MACE-MPA-0 (machine-learned potential) run on HgS (mercury sulfide) (P42/mnm) finished: volume = 28.6 Å³ per atom [expt.: HgS (F-43m): volume 25.05 Å³/atom (diffraction)]
DFT (r2SCAN) run on La4Se3O4 (Amm2) finished: volume = 21.2 Å³ per atom [expt.: volume 21.19 Å³/atom (diffraction)]
DFT (PBEsol) run on PdMoNb (P4/nmm), +1% biaxial strain in the (001) plane finished: volume = 16.0 Å³ per atom
HISS run on La3CuGe3 (Imm2), -3% biaxial strain in the (001) plane finished: volume = 23.9 Å³ per atom